DFT results

## trigonal ordered Mg<sub>0.75</sub>Zn<sub>0.25</sub>O (space group P3m1)
r2SCAN results
atomic volume: 11.8 A^3/atom

## tetragonal ordered PbGe<sub>0.5</sub>Si<sub>0.5</sub>O<sub>4</sub> (space group I-4)
PBEsol results
atomic volume: 11.0 A^3/atom

## orthorhombic Nb<sub>3</sub>WO<sub>8</sub> (niobium tungsten oxide) (space group Cmmm), +0.75% biaxial strain in the (100) plane
CHGNet 0.3.0 (machine-learned potential) results
remark: doubtful: it relaxed to a cell whose proportions differ from the given one's by over 8%
atomic volume: 12.6 A^3/atom

## rhombohedral LaCuNCl (space group R3m)
PBE+D3 results
atomic volume: 23.2 A^3/atom

## tetragonal ordered Si<sub>0.25</sub>Ge<sub>0.75</sub> (space group P-4m2), +2.4% biaxial strain in the (001) plane
Tersoff (force field) results
atomic volume: 22.6 A^3/atom

## tetragonal Pb<sub>2</sub>TiSnO<sub>6</sub> (lead titanium tin oxide) (space group P4mm), -3.6% uniaxial strain along [001]
MACE-MPA-0 (machine-learned potential) results
atomic volume: 13.6 A^3/atom

## trigonal ordered PtSe<sub>1.5</sub>Te<sub>0.5</sub> (space group P-3m1)
PBE+D3(BJ) results
atomic volume: 20.8 A^3/atom

## tetragonal RbCuTiN<sub>2</sub> (rubidium copper titanium nitride) (space group P-4m2), -0.8% biaxial strain in the (110) plane
PET-OMat-S+D3(BJ) (machine-learned potential) results
atomic volume: 16.2 A^3/atom

## rhombohedral Cs<sub>6</sub>OBr<sub>4</sub> (space group R-3c)
PBE results
atomic volume: 45.6 A^3/atom

## tetragonal Hf-Ag-In compound Hf<sub>2</sub>AgIn (space group P4mm)
PBEsol results
atomic volume: 20.3 A^3/atom

## cubic K<sub>2</sub>CuGaH<sub>6</sub> (potassium copper gallium hydride) (space group Fm-3m), at 3 GPa
PET-OMat-S (machine-learned potential) results
atomic volume: 10.5 A^3/atom

## BaSb2 (space group P6/mmm)
r2SCAN results
atomic volume: 36.6 A^3/atom
measured: BaSb2 (P21/m): volume = 35.13 Å³/atom (diffraction)